DFT results

| Formula | Space group | Case | experimental value | Method | Remark | Result |
|---|---|---|---|---|---|---|
| Cd₂SiGeP₃Sb | P1 | - | - | PET-MAD-S 1.6+D3(BJ) (machine-learned potential) | without LO-TO splitting | highest optical phonon frequency at Γ 454 cm^-1 |
| BaIn₂O₄ | R3̄m | shear strain of +1.8% between the [11̄00] and [112̄0] directions | unstrained BaIn2O4 (monoclinic, P21/c): band gap = 2.8 eV (powder, diffuse reflectance) | HSE06+D3 | - | computed electronic band gap 2.39 eV |
| BaGe4O9 | P321 | -0.8% biaxial strain in the (11-20) plane | - | r²SCAN | - | strain energy E_s 0.945 meV atom⁻¹; average in-plane stress (tensile positive) -1.438 GPa |
| SrPd₂AsP₃ | Imm2 | - | - | r²SCAN | - | electronic density of states near the Fermi level (within about 0.2 eV) 0.163 states/eV per atom |